Simulation summary

K2NaGaAs2 (Ibam) by GGA-PBEsol -> lattice parameter a 6.701 Å, lattice parameter b 14.78 Å, lattice parameter c 6.541 Å, theoretical density 3.289 g/cc, ⟨d_NN⟩ 2.856 Å, minimum first-shell coordination distance d_min of Na 2.942 Å; vs observed: a = 6.733, b = 14.809, c = 6.574 Å (diffraction, on the paper's own axes), density 3.25 g/cm³ (X-ray density)
K4DyNi2Se6 (C2) by GGA-PBE -> lattice parameter a 7.351 Å, lattice parameter b 12.67 Å, lattice parameter c 8.485 Å, conventional unit cell angle β 107.0 deg
TiSi2O6 (C2) by GGA-PBEsol -> lattice parameter a 9.401 Å, lattice parameter b 4.967 Å, lattice parameter c 5.689 Å, theoretical density 2.501 g/cc, ⟨d_NN⟩ 1.647 Å, conventional unit cell angle β 91.36 deg
MnCoPt3Pd3 (P-4m2) by GGA-PBE -> lattice parameter a 3.897 Å, lattice parameter c 7.817 Å, theoretical density 14.25 g/cc, ⟨d_NN⟩ 2.743 Å, minimum first-shell coordination distance d_min of Mn 2.756 Å, longest Mn–neighbour distance in the first coordination sphere 2.782 Å
defect chalcopyrite CdGa2S4 (I-4) by GGA-PBEsol -> lattice parameter a 5.520 Å, lattice parameter c 10.27 Å, theoretical density 4.034 g/cc, ⟨d_NN⟩ 2.335 Å, minimum first-shell coordination distance d_min of Cd 2.516 Å, longest Cd–neighbour distance in the first coordination sphere 2.516 Å; vs observed: a = 5.577, c = 10.08 Å (defect chalcopyrite, 298 K), density 3.94 g/cm³ (tetragonal chalcopyrite type, directly measured)
RuIrCo (Imm2), -0.8% strain applied along the [001] axis by GGA-PBE -> lattice parameter a 2.677 Å, lattice parameter b 3.709 Å, lattice parameter c 7.830 Å, theoretical density 15.05 g/cc, ⟨d_NN⟩ 2.595 Å, minimum first-shell coordination distance d_min of Co 2.613 Å
Sr2RuSnO6 (I4/m) by GGA-PBEsol -> lattice parameter a 5.582 Å, lattice parameter c 8.111 Å, theoretical density 6.453 g/cc, ⟨d_NN⟩ 2.106 Å
GeSi9 (R3m) by GGA-PBE -> lattice parameter a 3.885 Å, lattice parameter c 47.57 Å, theoretical density 2.608 g/cc, ⟨d_NN⟩ 2.371 Å
Fe2Co2BC (Pm), -3% strain applied along the [100] axis by GGA-PBEsol -> lattice parameter a 4.225 Å, lattice parameter b 2.868 Å, lattice parameter c 4.545 Å, theoretical density 7.609 g/cc, ⟨d_NN⟩ 1.887 Å, minimum first-shell coordination distance d_min of C 1.863 Å
B3NP2 (P3m1) by GGA-PBE -> lattice parameter a 3.016 Å, lattice parameter c 15.03 Å, theoretical density 3.041 g/cc, ⟨d_NN⟩ 1.781 Å, minimum first-shell coordination distance d_min of P 1.880 Å, longest P–neighbour distance in the first coordination sphere 1.976 Å
Sn4S5TeSe2 (Cm) by GGA-PBEsol -> lattice parameter a 12.73 Å, lattice parameter b 7.672 Å, lattice parameter c 7.396 Å, theoretical density 5.099 g/cc, ⟨d_NN⟩ 2.625 Å, conventional unit cell angle β 123.9 deg
Zn3SSe2 (I-4m2), -1% uniaxial strain along [001] by GGA-PBEsol -> lattice parameter a 3.937 Å, lattice parameter c 16.46 Å, theoretical density 5.028 g/cc, ⟨d_NN⟩ 2.385 Å, minimum first-shell coordination distance d_min of S 2.344 Å, longest S–neighbour distance in the first coordination sphere 2.344 Å
Cr2AlAs (P2_1) by GGA-PBEsol -> lattice parameter a 4.658 Å, lattice parameter b 4.715 Å, lattice parameter c 4.751 Å, theoretical density 6.559 g/cc, ⟨d_NN⟩ 2.374 Å, conventional unit cell angle β 92.06 deg
Hf2ZrTiS8 (P2/m), (001)-plane biaxial strain: -2% by PBE+D3(BJ) -> lattice parameter a 6.031 Å, lattice parameter b 3.484 Å, lattice parameter c 11.46 Å, theoretical density 5.191 g/cc, ⟨d_NN⟩ 2.480 Å, minimum first-shell coordination distance d_min of S 2.431 Å
HfTiN (Pmn21), +2.4% biaxial strain in the (010) plane by GGA-PBEsol -> lattice parameter a 3.193 Å, lattice parameter b 5.000 Å, lattice parameter c 5.190 Å, theoretical density 9.634 g/cc, ⟨d_NN⟩ 2.124 Å, minimum first-shell coordination distance d_min of Hf 2.190 Å
PtSTe (Cm) by GGA-PBEsol -> lattice parameter a 10.41 Å, lattice parameter b 7.583 Å, lattice parameter c 8.343 Å, theoretical density 9.091 g/cc, ⟨d_NN⟩ 2.488 Å, conventional unit cell angle β 128.1 deg
beta-Sn (I4_1/amd) by GGA-PBEsol -> lattice parameter a 5.816 Å, lattice parameter c 3.155 Å, theoretical density 7.389 g/cc, ⟨d_NN⟩ 3.013 Å; vs observed: a = 5.832, c = 3.181 Å (β (white tin, tetragonal), 298 K), density 7.28 g/cm³ (white (β), 298 K)
HfZr2TiO8 (P-42m), under an applied pressure of 7.5 GPa by GGA-PBEsol -> lattice parameter a 4.994 Å, lattice parameter c 4.985 Å, theoretical density 7.169 g/cc, ⟨d_NN⟩ 1.977 Å
WMo (Cmmm), (001)-plane biaxial strain: -1.5% by GGA-PBEsol -> lattice parameter a 3.092 Å, lattice parameter b 4.379 Å, lattice parameter c 4.507 Å, theoretical density 15.23 g/cc, ⟨d_NN⟩ 2.680 Å, minimum first-shell coordination distance d_min of Mo 2.680 Å
BaLa2TiO6 (R32), at 8 GPa by GGA-PBE -> lattice parameter a 6.106 Å, lattice parameter c 15.26 Å, theoretical density 5.652 g/cc, ⟨d_NN⟩ 2.090 Å, volume strain ε_V -9.835 %
Sr2AlNbO6 (P4/mmm) by GGA-PBE -> lattice parameter a 3.959 Å, lattice parameter c 7.865 Å, theoretical density 5.268 g/cc, ⟨d_NN⟩ 2.101 Å
Pb6SSe2Te3 (C2/m) by GGA-PBEsol -> lattice parameter a 7.641 Å, lattice parameter b 13.23 Å, lattice parameter c 7.637 Å, theoretical density 8.284 g/cc, ⟨d_NN⟩ 3.053 Å, conventional unit cell angle β 109.5 deg
ZrTiS4 (P-3m1) by PBE+D3(BJ) -> lattice parameter a 3.510 Å, lattice parameter c 11.22 Å, theoretical density 3.708 g/cc, ⟨d_NN⟩ 2.488 Å, minimum first-shell coordination distance d_min of Ti 2.443 Å, longest Ti–neighbour distance in the first coordination sphere 2.443 Å
HfTiV2O8 (Imm2), (001)-plane biaxial strain: -0.8% by DFT-LDA -> lattice parameter a 6.375 Å, lattice parameter b 6.444 Å, lattice parameter c 5.932 Å, theoretical density 6.218 g/cc, ⟨d_NN⟩ 1.881 Å, minimum first-shell coordination distance d_min of V 1.852 Å
Mg3P2 (P-3m1) by r²SCAN -> lattice parameter a 4.136 Å, lattice parameter c 6.529 Å, theoretical density 2.316 g/cc, ⟨d_NN⟩ 2.578 Å; vs observed: Mg3P2 (Ia-3): density 2.055 g/cm³
YLuSi2O7 (C2), +0.75% strain applied along the [010] axis by GGA-PBEsol -> lattice parameter a 6.772 Å, lattice parameter b 8.918 Å, lattice parameter c 4.713 Å, theoretical density 5.155 g/cc, ⟨d_NN⟩ 1.741 Å, minimum first-shell coordination distance d_min of Y 2.225 Å
ScInAlN3 (P3m1), (0001)-plane biaxial strain: +1% by GGA-PBEsol -> lattice parameter a 3.153 Å, lattice parameter c 7.577 Å, theoretical density 5.823 g/cc, ⟨d_NN⟩ 2.183 Å, minimum first-shell coordination distance d_min of Sc 2.215 Å, longest Sc–neighbour distance in the first coordination sphere 2.228 Å
CuScF4 (R-3m) by GGA-PBE -> lattice parameter a 3.738 Å, lattice parameter c 18.27 Å, theoretical density 4.159 g/cc, ⟨d_NN⟩ 2.151 Å
Zr6Co7Al16 (Fm-3m) by GGA-PBE -> lattice parameter a 12.04 Å
Al3B5N4P4 (Cm) by PBE+D3(BJ) -> lattice parameter a 12.38 Å, lattice parameter b 2.807 Å, lattice parameter c 11.13 Å, theoretical density 2.799 g/cc, ⟨d_NN⟩ 1.709 Å, conventional unit cell angle β 105.0 deg
TaSiC2 (P6_3mc) by GGA-PBE -> lattice parameter a 3.216 Å, lattice parameter c 11.14 Å, theoretical density 7.758 g/cc, ⟨d_NN⟩ 1.972 Å
Ni9Ga3C (P4/mmm) by GGA-PBE -> lattice parameter a 3.723 Å, lattice parameter c 10.61 Å, theoretical density 8.468 g/cc, ⟨d_NN⟩ 2.248 Å, minimum first-shell coordination distance d_min of Ni 1.860 Å, longest Ni–neighbour distance in the first coordination sphere 2.632 Å